Computed values

- tetragonal Co2Fe3Ni (space group P4/mmm), +2% uniaxial strain along [001]: DFT (LDA) lattice parameter a 2.784 Å, lattice parameter c 8.193 Å, mass density 9.001 g/cm3, mean nearest-neighbor separation 2.390 Å, min. Fe–1NN distance 2.385 Å, maximum distance from Fe to its first-shell neighbors 2.784 Å
- WTi3O8 (space group Cmmm): DFT (PBEsol) lattice parameter a 6.540 Å, lattice parameter b 6.656 Å, lattice parameter c 5.857 Å, mass density 5.932 g/cm3, mean nearest-neighbor separation 1.949 Å
- ilmenite CdSnO3 (space group R-3), +3% uniaxial strain along [0001]: DFT (LDA) lattice parameter a 5.410 Å, lattice parameter c 15.23 Å, mass density 7.204 g/cm3, mean nearest-neighbor separation 2.081 Å, min. Sn–1NN distance 2.047 Å, maximum distance from Sn to its first-shell neighbors 2.108 Å [measured: unstrained CdSnO3 (R-3): a = 5.453, c = 14.96 Å; unstrained CdSnO3 (perovskite type, Pnma): density 7.615 g/cm³ (X-ray cell volume)]
- HfO3TeZr, two-dimensional crystal, -1% uniaxial strain along a shortest lattice vector: DFT (PBEsol) lattice parameter a 3.180 Å, lattice parameter b 3.985 Å, mean nearest-neighbor separation 2.167 Å, thickness t measured between outermost atomic centres 5.744 Å, min. Zr–1NN distance 2.098 Å, maximum distance from Zr to its first-shell neighbors 2.279 Å